Be2NOF5 in P212121, no. 19 was studied in r2SCAN+rVV10, where its bulk elastic modulus equals 28 GPa.
Within DFT-PBEsol, Sn4As3Se in I4/mmm, no. 139 is found to have a bulk elastic modulus of 68 GPa.
Within DFT-PBEsol, AlTa6Hf in Pm-3, no. 200 is found to have a bulk elastic modulus of 181 GPa.
WBeO4 in I41/amd, no. 141 was studied in r2SCAN+U, where its bulk elastic modulus equals 285 GPa.
Within DFT-r2SCAN, Mo3WBi12Te2O36 in P1, no. 1 is found to have a bulk elastic modulus of 70 GPa.
Within r2SCAN+rVV10, ZrTiTe4 in P2/m is found to have a bulk elastic modulus of 29 GPa.
D0a Cu3Ti was studied in DFT-r2SCAN, where its bulk elastic modulus equals 159 GPa.
Within r2SCAN+rVV10, OsV2N6H6 in P63/mcm is found to have a bulk elastic modulus of 85 GPa.
When AlNb2C (P63/mmc) is measured, the bulk modulus is 165 GPa (polycrystal, ultrasonic speeds of sound). AlNb2C MAX phase in P63/mmc, no. 194 was studied in DFT-r2SCAN, where its bulk elastic modulus equals 186 GPa.
Within DFT-r2SCAN, Na6MgCl8 in Fm-3m is found to have a bulk elastic modulus of 24 GPa.
Be15ZnO16 in R3m, no. 160 was studied in DFT-r2SCAN, where its bulk elastic modulus equals 217 GPa.
VMgO3 in R3c, no. 161 was studied in DFT-r2SCAN, where its bulk elastic modulus equals 177 GPa.
Within DFT-r2SCAN, NbB2 in R-3m, no. 166 is found to have a bulk elastic modulus of 275 GPa.
Bi2Ca3Te6 in P2/m, no. 10 was studied in r2SCAN+rVV10, where its bulk elastic modulus equals 32 GPa.
Bi2LaLi3Te2O12 in I41/acd, no. 142 was studied in DFT-r2SCAN, where its bulk elastic modulus equals 111 GPa.
Within DFT-PBEsol, RhZrAs in F-43m, no. 216 is found to have a bulk elastic modulus of 163 GPa.